First-principles data

According to MS-PBEl, La2FeZnO6 in R-3 has a DOS near E_F (about ±0.4 eV) of 0.063 states/eV per atom, a spin polarization around the Fermi energy of -99.10 % and a largest atomic spin magnetic moment of 1.783 μB.
According to DFT-HSE06, a 2D slab of SnBr2 in P-3m1, no. 164 (layer number N = 1) has a calculated lowest direct bandgap of 3.478 eV. Experiment gives bulk SnBr2 (Pnma) a band gap of 3.4 eV (powder, 300 K, diffuse reflectance).